First-principles data

Crystal	Space group	Case	Theory	Calculated electronic band gap [eV]	experimental value
LaCO3F	P-62m, hexagonal	+1.2% shear strain between [0001] and [11-20]	WC	4.13	-
Mo2ScB6	P6/mmm, hexagonal	-	r2SCAN-L	0.00	-
Al2GaInN4	R-3m, rhombohedral	+2% biaxial strain in the (0001) plane, other dimensions held	rev-vdW-DF2	1.74	-
ordered Mg0.4Cd0.6S	Imm2, orthorhombic	-1% biaxial strain in the (100) plane	HISS	3.29	-
BiSnInAu3	R3, rhombohedral	+1.8% shear strain between [11-20] and [1-100]	HSE06	0.00	-
ordered ScMg0.5Zn0.5	P4/mmm, tetragonal	on the lattice of Sc2AgZn	HSE06	0.00	-
Hg4SSe2Te	R3m	-	r2SCANh	0.00	-
Rb2TiCl4Br2	I4/mmm	-	rSCAN	2.12	-
MoSr3O6	C2/m, monoclinic	on the lattice of Ba3MoO6	r2SCAN	2.41	-
CaAl2Te4	P4/nbm	-	WC	1.21	-
Zn2HgCd3Te6	Cm, monoclinic	+3% biaxial strain in the (100) plane, other dimensions held	HISS	1.46	-
2H-MoTe2	-	-	HISS+SOC	1.14	band gap 0.88 eV (2H, 300 K, infrared measurement at ambient conditions)
Al2ZnSe2S2	P2, monoclinic	-	HSE06	3.42	-
Al2InP3	Cc, monoclinic	-	HSE06	2.32	-
CuInSiTe4	I-4	-	PBEsol+D3(BJ)	0.66	-
GaKTe2	I-42d, tetragonal	-	B1WC	2.23	-
ZrS2	P63mc, hexagonal	+3.6% uniaxial strain along [0001]	HSE06+D3	1.97	unstrained ZrS2 (P-3m1): band gap 1.82 eV
ZrCa6Se8	Fm-3m, cubic	+2.4% biaxial strain in the (111) plane, other dimensions held	HISS	2.96	-
BaNa4P2	R-3m, rhombohedral	-	evGW@r2SCAN	2.03	-
Sn2PtSSe5	P3m1	at 2 GPa	vdW-DF3-opt2	0.00	-
Gd2BiO2	I4/mmm	+1% biaxial strain in the (001) plane	HSE06	0.00	-
SnSrK2Te4	I-42m, tetragonal	+1.5% uniaxial strain along [100], other dimensions held	HSE06	1.77	-
TiMgO3	Cmcm, orthorhombic	-	HSE06	3.61	TiMgO3 (geikielite, R-3): band gap 3.7 eV
Sn2Pb3MgSe6	P3m1, trigonal	-	HSE06	0.33	-